Simulation summary

DFT-HSE06 predicts that intermetallic ErPtBi (F-43m) (biaxially strained by -1% in the (001) plane) has an electronic density of states near the Fermi level (within about 0.2 eV) of 0.019 states/eV per atom and a maximum local spin moment of 2.985 Bohr magnetons.
vdW-DF2 gives Nb4Co (Fmmm) an electronic density of states near the Fermi level (within about 0.2 eV) of 1.411 states/eV per atom.
r2SCAN+D3(BJ)-ATM gives intermetallic ScPd2Ga (P63/mmc) an electronic density of states near the Fermi level (within about 0.2 eV) of 0.608 states/eV per atom.
DFT (LDA) gives CaNiRuGe2 (calcium nickel ruthenium germanide) (I-4m2) an electronic density of states near the Fermi level (within about 0.2 eV) of 0.376 states/eV per atom.
DFT-PBEsol predicts that La2Rh3Al (R-3m) has an electronic density of states near the Fermi level (within about 0.2 eV) of 0.400 states/eV per atom, an isotropic shear modulus μ (Hill approximation) of 44.60 GPa, a Young's modulus (Voigt–Reuss–Hill average) of 119.6 GPa, an elastic stiffness coefficient c11 of 202.1 GPa, an elastic stiffness coefficient c12 of 60.41 GPa and an elastic stiffness coefficient c13 of 93.62 GPa.
mBEEF predicts that L12 TaCo3 (Pm-3m) (biaxially strained by +0.8% in the (111) plane) has an electronic density of states near the Fermi level (within about 0.2 eV) of 0.629 states/eV per atom, an average Fermi velocity of 3.091 10⁵ m/s, an elastic strain energy of 2.280 meV atom⁻¹ and a mean in-plane normal stress in the tension-positive convention of 4.511 GPa.
MGGAC gives Cu3Au-type TiPt3 an electronic density of states near the Fermi level (within about 0.2 eV) of 0.329 states/eV per atom and an average Fermi velocity of 2.897 10⁵ m/s.
DFT-r2SCAN gives Heusler TiCo2Al (Fm-3m) (uniaxial strain ∥ [110]: +2%, transverse dimensions constant) an electronic density of states near the Fermi level (within about 0.2 eV) of 0.298 states/eV per atom, an average Fermi velocity of 4.501 10⁵ m/s, a spin polarization near EF of 97.72 %, a maximum local spin moment of 0.842 Bohr magnetons, an elastic strain energy of 5.291 meV atom⁻¹ and a tension-positive uniaxial stress of 6.721 GPa. In the lab, unstrained TiCo2Al (Fm-3m) shows an ordered moment of 0.35 μB (for Co).
PBEsol+SOC predicts that intermetallic TiFeNiAl (F-43m) (biaxially strained by +1.5% in the (001) plane) has an electronic density of states near the Fermi level (within about 0.2 eV) of 0.791 states/eV per atom, a maximum local spin moment of 0.335 Bohr magnetons and a maximum absolute local orbital moment of 0.008 Bohr magnetons.
DFT-PBEsol gives intermetallic TiNb5 (Cmmm) (P = 2.5 GPa) an electronic density of states near the Fermi level (within about 0.2 eV) of 1.528 states/eV per atom.
WC gives BaAl2 (Fd-3m) an electronic density of states near the Fermi level (within about 0.2 eV) of 0.585 states/eV per atom.
DFT-r2SCAN gives Nb2PdSi2 (niobium palladium silicide) (Immm) an electronic density of states near the Fermi level (within about 0.2 eV) of 0.307 states/eV per atom.
DFT-PBEsol gives intermetallic RhPt2Sn (P4/mmm) (-2.4% axial strain in the [110] direction) an electronic density of states near the Fermi level (within about 0.2 eV) of 0.646 states/eV per atom, an average Fermi velocity of 3.080 10⁵ m/s, an elastic strain energy of 9.363 meV atom⁻¹ and a tension-positive uniaxial stress of -8.243 GPa.
HISS gives intermetallic HfAuAg2 (I4/mmm) an electronic density of states near the Fermi level (within about 0.2 eV) of 0.399 states/eV per atom and an average Fermi velocity of 5.823 10⁵ m/s.
DFT-HSE06 predicts that intermetallic ScZn2 (P6/mmm) (biaxially strained by -1% in the (0001) plane) has an electronic density of states near the Fermi level (within about 0.2 eV) of 0.478 states/eV per atom, an average Fermi velocity of 6.378 10⁵ m/s, an elastic strain energy of 2.278 meV atom⁻¹ and a mean in-plane normal stress in the tension-positive convention of -2.250 GPa.
DFT-PBEsol gives intermetallic ZrNbWPd (Immm) an electronic density of states near the Fermi level (within about 0.2 eV) of 0.765 states/eV per atom.
DFT-HSE06 predicts that intermetallic Sr2MgAl (R3m) (in the Sr2MgZn lattice) has an electronic density of states near the Fermi level (within about 0.2 eV) of 0.760 states/eV per atom and an average Fermi velocity of 4.121 10⁵ m/s.
optB88-vdW predicts that InPd (P63/mmc) (on the lattice of InCu) has an electronic density of states near the Fermi level (within about 0.2 eV) of 0.346 states/eV per atom and an average Fermi velocity of 9.108 10⁵ m/s.
MS-PBEl predicts that SrCu4In (F-43m) (on the lattice of CaCu4In) has an electronic density of states near the Fermi level (within about 0.2 eV) of 0.440 states/eV per atom.
r2SCAN-L gives intermetallic YHfIrZn (F-43m) an electronic density of states near the Fermi level (within about 0.2 eV) of 0.560 states/eV per atom and an average Fermi velocity of 3.734 10⁵ m/s.
HSE03 gives intermetallic ZrNbIn (I4mm) an electronic density of states near the Fermi level (within about 0.2 eV) of 0.880 states/eV per atom and an average Fermi velocity of 2.650 10⁵ m/s.
revTPSS predicts that intermetallic Co3Ni (Pm-3m) (P = 1.5 GPa) has an electronic density of states near the Fermi level (within about 0.2 eV) of 1.003 states/eV per atom, an average Fermi velocity of 3.116 10⁵ m/s, a spin polarization near EF of -70.99 % and a maximum local spin moment of 1.682 Bohr magnetons.
r2SCAN+SOC gives CdSn2Se2Te (P3m1) an electronic density of states near the Fermi level (within about 0.2 eV) of 0.025 states/eV per atom.
DFT-r2SCAN predicts that TiMo5 (Cmmm) has an electronic density of states near the Fermi level (within about 0.2 eV) of 0.540 states/eV per atom.
DFT-PBEsol predicts that Ti2AuH2 (I4/mmm) has an electronic density of states near the Fermi level (within about 0.2 eV) of 0.834 states/eV per atom.
DFT-PBEsol gives W3NbC4 (Cmm2) an electronic density of states near the Fermi level (within about 0.2 eV) of 0.370 states/eV per atom, an isotropic shear modulus μ (Hill approximation) of 241.3 GPa, a Young's modulus (Voigt–Reuss–Hill average) of 595.9 GPa, a VRH Poisson's ratio of 0.235, a longitudinal acoustic velocity (polycrystalline average) of 7.139 km/s and a transverse wave speed cT in a polycrystalline solid of 4.203 km/s.
DFT-PBEsol gives intermetallic Ru2AuAl3 (Cmmm) an electronic density of states near the Fermi level (within about 0.2 eV) of 0.211 states/eV per atom, an isotropic shear modulus μ (Hill approximation) of 108.6 GPa, a Young's modulus (Voigt–Reuss–Hill average) of 275.4 GPa, a direction-averaged ωp of 4.135 eV, a ρ × λ (directional average) of 22.27 10⁻¹⁶ Ω m² and a VRH Poisson's ratio of 0.268.
DFT-PBEsol predicts that Cs2ZnF5 (cesium zinc fluoride) (P4/mmm) (biaxially strained by -2% in the (001) plane) (remark: doubtful: the average over energy may be far from the value at the Fermi level itself, and can even change the other way) has an electronic density of states near the Fermi level (within about 0.2 eV) of 0.853 states/eV per atom.
rVV10+SOC gives VHf2S3Se3 (P3m1) (in the VPt2S3Se3 lattice) an electronic density of states near the Fermi level (within about 0.2 eV) of 0.331 states/eV per atom, a maximum local spin moment of 1.272 Bohr magnetons and a maximum absolute local orbital moment of 0.018 Bohr magnetons.
HISS+SOC predicts that intermetallic Ta3RhPt2 (P4/mmm) has an electronic density of states near the Fermi level (within about 0.2 eV) of 0.489 states/eV per atom.
r2SCAN+rVV10 predicts that intermetallic MgNb2Ir3 (P4/mmm) has an electronic density of states near the Fermi level (within about 0.2 eV) of 0.746 states/eV per atom.
SCAN predicts that intermetallic ScPtAu (I4mm) has an electronic density of states near the Fermi level (within about 0.2 eV) of 0.454 states/eV per atom and an average Fermi velocity of 5.226 10⁵ m/s.